Compound & Space group & Method & ΔHf [eV per atom] & expt. \\
\hline
Ca2BeP2 & Ibam, orthorhombic & GGA-PBE & -1.01 & - \\
Pt2HfAl & P63/mmc & r²SCAN & -1.23 & - \\
LuNiAl2 & Cmcm, orthorhombic & r²SCAN & -0.68 & - \\
Mn2ZrSn & Fm-3m, cubic & r²SCAN+rVV10 & -0.24 & - \\
Zn(OCN)2 & C2/m, monoclinic & r²SCAN+rVV10 & -0.62 & - \\
CsKI3 & I4/mmm, tetragonal & r²SCAN+rVV10 & -1.38 & - \\
NaSc2Ti2O4 & P-3m1, trigonal & r²SCAN & -2.61 & - \\
Ba4Ti3SiO12 & R-3m & r²SCAN & -3.32 & - \\
Co2MnAl & Fm-3m & GGA-PBE & -0.34 & Co2MnAl (alloy, Pm-3m): formation enthalpy -110.4 kJ/mol, or -0.2861 eV/atom (298 K, high-temperature direct synthesis calorimetry) \\
Zr6CuBi2 & P-62m & r²SCAN & -0.37 & - \\
KLaMgMoO6 & F-43m, cubic & r²SCAN & -2.74 & - \\
Ni9O10 & Cmmm, orthorhombic & r²SCAN+U & -1.08 & - \\